Calculated properties

With DFT (PBE), we obtain for bcc Mo a bulk elastic modulus of 260 GPa. In the lab, it shows a bulk modulus of 261.2 GPa (bcc, polycrystal, 298 K).

With DFT (PBEsol), we obtain for fcc Ni a bulk elastic modulus of 228 GPa. Experiment gives it a bulk modulus of 176 GPa (fcc, commercial purity).

With DFT (LDA), we obtain for hexagonal ordered Sn0.5Si0.5C [P-6m2, no. 187] a bulk elastic modulus of 85 GPa.

With PET-OMat-S (machine-learned potential), we obtain for AuAl2 [P-3m1] a bulk elastic modulus of 97 GPa.

With DFT (r2SCAN), we obtain for hexagonal diamond Sn [P63/mmc] a bulk elastic modulus of 44 GPa. In experiments on Sn (I41/amd), the bulk modulus is 53 GPa.

With SevenNet-l3i5 (machine-learned potential), we obtain for AuAg3In [R3m] a bulk elastic modulus of 77 GPa.

Calculations on L12 Fe3Ni [Pm-3m] with EAM (force field) (remark: doubtful: the cell is unstable against strain in DFT) yield a bulk elastic modulus of 127 GPa.

With EAM (force field), we obtain for trigonal ZrTa [P-3m1, no. 164] (remark: doubtful: it relaxed to a cell whose proportions differ from the given one's by over 8%) a bulk elastic modulus of 111 GPa.

Calculations on WSO6 [P4/mmm] with PET-OMAD-S (machine-learned potential) yield a bulk elastic modulus of 180 GPa.

With PET-OMat-S (machine-learned potential), we obtain for bcc Ta a bulk elastic modulus of 187 GPa. As measured, it has a bulk modulus of 200 GPa.

Calculations on trigonal ZrTe2 [P-3m1, no. 164] with PBE+D3(BJ) yield a bulk elastic modulus of 34 GPa.

With SevenNet-0 (machine-learned potential), we obtain for monoclinic MgGeN2 [P2_1/c, no. 14] a bulk elastic modulus of 129 GPa.